AgInSeS in Cc; r²SCAN+rVV10; cell volume per atom 25.8 Å³ per atom
Al4TiO8 in C2/m; r²SCAN+rVV10; cell volume per atom 10.1 Å³ per atom
CoPt8 in I4/mmm; r2SCAN; cell volume per atom 14.9 Å³ per atom
YScAl2C2O2 in Cm, no spin; r2SCAN; cell volume per atom 12.4 Å³ per atom
rucklidgeite (PbBi2Te4); r²SCAN+rVV10; cell volume per atom 34.6 Å³ per atom
Ra5Nb2O10 in Cmc21, No. 36; r²SCANh; cell volume per atom 18.1 Å³ per atom
Er2NiGe in Amm2; r2SCAN; cell volume per atom 20.7 Å³ per atom
Tl2Cr3Te6 in C2/m; r2SCAN; cell volume per atom 30.2 Å³ per atom
1T-TiSe2; optB86b-vdW; cell volume per atom 21.5 Å³ per atom [experiment: volume = 21.80 Å³/atom (diffraction)]
Hf3Cu4Ga4 in Immm, No. 71; r2SCAN; cell volume per atom 15.4 Å³ per atom
ScNi3Zn9 in C2/m; r2SCAN; cell volume per atom 13.7 Å³ per atom
Sc2Zr2N3 in C2/m; r2SCAN; cell volume per atom 13.5 Å³ per atom
MgCrF6 in R-3; r2SCAN; cell volume per atom 12.0 Å³ per atom [experiment: volume = 12.29 Å³/atom (diffraction)]
Mn3PdS6 in R-3, No. 148; r2SCAN; cell volume per atom 18.0 Å³ per atom
Tb2Cu2Cd in Cmmm, No. 65; r2SCAN; cell volume per atom 21.2 Å³ per atom
Y2CdN in Cmcm; r2SCAN; cell volume per atom 20.2 Å³ per atom
Cu2GeTe2Se in Cmc21, No. 36; r2SCAN; cell volume per atom 25.0 Å³ per atom
Ba2Zn6Ge3 in P-62m; r2SCAN; cell volume per atom 21.5 Å³ per atom
Sr2Y2O5 in Cmce, No. 64; HSE06; cell volume per atom 14.1 Å³ per atom
Zr3SnC in Cmcm, No. 63; r2SCAN; cell volume per atom 19.0 Å³ per atom
pyrochlore Sm2Sn2O7; r2SCAN; cell volume per atom 13.3 Å³ per atom
YAgTe2 in P-421m, No. 113; r2SCAN; cell volume per atom 29.9 Å³ per atom
Tl2PtCl6 in Fm-3m; r²SCAN+rVV10; cell volume per atom 25.3 Å³ per atom [experiment: volume = 25.79 Å³/atom (diffraction)]
beta-InSe in P63/mmc; r²SCAN+rVV10; cell volume per atom 29.6 Å³ per atom